Calculated properties

TiRuAgCu in I-4m2, tetragonal; DFT (PBEsol); volume: 14.0 Å³ per atom
half-Heusler ScNiSb, +1% biaxial strain parallel to (111); DFT-LDA; volume: 18.0 Å³ per atom
In2AlN2As in I-4m2, tetragonal; PET-OMAD-S (machine-learned potential); volume: 16.8 Å³ per atom
D022 VPt3 in I4/mmm; r2SCAN meta-GGA (remark: doubtful); volume: 14.7 Å³ per atom; vs experiment: volume 14.36 Å³/atom (diffraction)
antifluorite lithium sulfide in Fm-3m, cubic; DFT (PBE); volume: 15.5 Å³ per atom; vs experiment: volume 15.62 Å³/atom (diffraction)
MgZnO2 in P-4m2, tetragonal, -1% biaxial strain parallel to (100); SCAN; volume: 11.6 Å³ per atom
BaMg2P2 in P-3m1, trigonal; DFT (PBEsol); volume: 24.6 Å³ per atom
Ca4SO3 in Pm-3m, cubic; DFT (PBEsol); volume: 16.2 Å³ per atom
GaAlN2 in R3m, rhombohedral; PET-MAD-S 1.6 (machine-learned potential); volume: 10.9 Å³ per atom
B2AsSb in R3m, +0.75% uniaxial strain along [0001]; MACE-MPA-0 (machine-learned potential); volume: 16.2 Å³ per atom
HfZrCO in P4/mmm, tetragonal; SevenNet-0 (machine-learned potential); volume: 12.3 Å³ per atom
ZnO (zinc oxide); DFT (PBE); volume: 12.4 Å³ per atom; vs experiment: volume 11.90 Å³/atom (298 K, diffraction)